First-principles data

[DFT (r2SCAN)] Tm₁₅H₄O₁₅F₁₁ in P3m1: pressure derivative of the highest zone-centre vibrational frequency = 15.73 cm⁻¹ per GPa, mode Grüneisen parameter of the highest-frequency zone-center phonon = 1.91, frequency–pressure slope of the highest-lying Raman line = 15.73 cm⁻¹ per GPa, γ_min for Γ-point modes with ω > 50 cm⁻¹ = 0.63, bulk modulus from hydrostatic compression = 151 GPa, ω_max(Γ) without LO-TO splitting = 1243 1/cm
[r2SCAN+rVV10] CdZnTe₂ (cadmium zinc telluride) in P4̄m2: total magnetic moment per atom = 0.00 Bohr magnetons per atom
[DFT (r2SCAN)] Pd2Ga in Pnma: E_f = -0.65 eV per atom [lab value: formation enthalpy -0.667 eV per atom (give or take 0.021, by high-temperature direct synthesis calorimetry)]
[DFT (r2SCAN)] Nb9V in R-3m: largest local moment = 1.52 μB, μ_0M_s = 0.00 T, absolute spin polarisation at the Fermi level = 0.00 %, E(lowest non-FM order) − E(FM) = -17 meV per magnetic atom